Computed values

Crystal, Symmetry, Functional, Bulk modulus B [GPa], observed
scheelite-type BaMoO4, -, "r2SCAN+D4, under hydrostatic pressure", 65, "bulk modulus 56 GPa (scheelite, high-pressure synchrotron powder X-ray diffraction)"
hcp Zn, No. 194, r2SCAN+D4, 86, bulk modulus 59.8 GPa (hcp)
cubic PbF2, -, r2SCAN+rVV10, 81, "bulk modulus 61 GPa (fluorite, mean cation polyhedral modulus, equals crystal's by symmetry)"
CsCl-type CsI, Pm-3m, revTPSS, 10, "bulk modulus 12.9 GPa (CsCl structure, 298 K, from single-crystal elastic constants)"